Calculated properties

r²SCAN gives AsSc$_4$Se$_4$ (No. 87) a bulk modulus of 67 GPa.
HSE predicts that As$_6$O$_{26}$Sr$_{10}$ (No. 147) (temperature: 300) has a lattice thermal conductivity in its best direction at 300 K by the Boltzmann equation in HSE06 of 0.95 W/(m K), a mean lattice thermal conductivity with one isotope of each element at 300 K by the Boltzmann equation in HSE06 of 0.86 W/(m K), a share of the heat-carrying phonons' scattering that is by four-phonon collisions at 300 K by the Boltzmann equation in HSE06 of 30.0 %, a free path beyond which half of the heat is carried at 300 K by the Boltzmann equation in HSE06 of 5.5 nm, a lattice thermal conductivity along a at 300 K by the Boltzmann equation in HSE06 of 0.81 W/(m K) and a lattice thermal conductivity along b at 300 K by the Boltzmann equation in HSE06 of 0.81 W/(m K).
rev-vdW-DF2 gives Pd$_2$Te$_3$ (No. 194) a volume of 23.5 Å³/atom.
HSEsol predicts that BiInO$_3$ (No. 62) has a calculated band gap of 3.68 eV.
r2SCAN+rVV10 gives the (010) surface of Sr2CdBiAs (Cmc21) a surface energy of 0.66 J/m2.
r2SCAN+U gives FeMg$_4$O$_5$ (No. 11) a bulk modulus of 139 GPa. In experiments on Mg0.8Fe0.2O (alloy, cubic B1 (rocksalt), high-spin, Fm-3m), the bulk modulus is 158 GPa (300 K, synchrotron powder XRD in diamond-anvil cell).
HSE gives AgSe (Pa-3) a calculated least direct gap of 1.91 eV.
HSE06+D3 predicts that SOF2 (P21) has a calculated least direct gap of 7.36 eV and a density of 2.11 g/cm³.
r2SCAN+U predicts that CrO$_4$V (No. 12) has a density of 4.08 g/cm³ and an energy above competing phases of 31 meV/atom.
HSE predicts that Mg2AsI6F (P-1, #2) has a magnetic moment of 0.00 μB/atom.
r2SCAN+rVV10 gives V2O5 (Pnma) a formation energy of -2.48 eV/atom. In experiments on V2O5 (Pmmn), the formation enthalpy is -373 kcal/mol (298 K).
r2SCAN+rVV10 gives Ga$_2$InP$_3$ (No. 119) a density of 4.41 g/cm³, an energy above competing phases of 24 meV/atom and a cohesive energy of 3.66 eV/atom.
r2SCAN+rVV10, harmonic predicts that Ag$_2$I$_4$Zn (No. 227) (element: Ag) has a lowest optical phonon at Γ (negative if imaginary) by r2SCAN of 20 cm⁻¹, a highest phonon at Γ without the LO shift by r2SCAN of 159 cm⁻¹, a lowest phonon among the waves that double the cell (negative if imaginary) by r2SCAN of 16 cm⁻¹, a most imaginary phonon (negative, or 0 if there is none) by r2SCAN of 0 cm⁻¹, a top of the phonon spectrum by r2SCAN of 177 cm⁻¹ and a mean phonon frequency by r2SCAN of 79 cm⁻¹.
Boltzmann equation in PET-MAD, on a structure that the potential relaxed and DFT didn't predicts that Ba$_2$O$_9$PbSi$_3$ (No. 2) (temperature: 300) has a mean lattice thermal conductivity at 300 K by the Boltzmann equation in a learned potential of 1.18 W/(m K), a lattice thermal conductivity in its best direction at 300 K by the Boltzmann equation in a learned potential of 1.71 W/(m K), a lattice thermal conductivity in its worst direction at 300 K by the Boltzmann equation in a learned potential of 0.83 W/(m K), a ratio of the best direction's lattice thermal conductivity to the worst's at 300 K by the Boltzmann equation in a learned potential of 2.05, a mean lattice thermal conductivity with one isotope of each element at 300 K by the Boltzmann equation in a learned potential of 1.19 W/(m K) and a mean width of the phonons, as a share of their frequency, at 300 K by the Boltzmann equation in a learned potential of 2.79 %.
Boltzmann equation in PET-MAD, on a structure that the potential relaxed and DFT didn't predicts that TiGe2O6 (P-31m) (temperature: 300) has a share of the lattice thermal conductivity that is tunnelling between modes at 300 K by the Boltzmann equation in a learned potential of 5.08 %, a share of the heat-carrying phonons' scattering that is by four-phonon collisions at 300 K by the Boltzmann equation in a learned potential of 3.3 %, a free path beyond which half of the heat is carried at 300 K by the Boltzmann equation in a learned potential of 21.9 nm, a lattice thermal conductivity along a at 300 K by the Boltzmann equation in a learned potential of 11.89 W/(m K), a lattice thermal conductivity along b at 300 K by the Boltzmann equation in a learned potential of 11.89 W/(m K) and a lattice thermal conductivity along c at 300 K by the Boltzmann equation in a learned potential of 11.38 W/(m K).
r²SCAN predicts that Fe$_3$Ge$_2$Mn$_3$ (No. 187) has a formation energy of -0.03 eV/atom.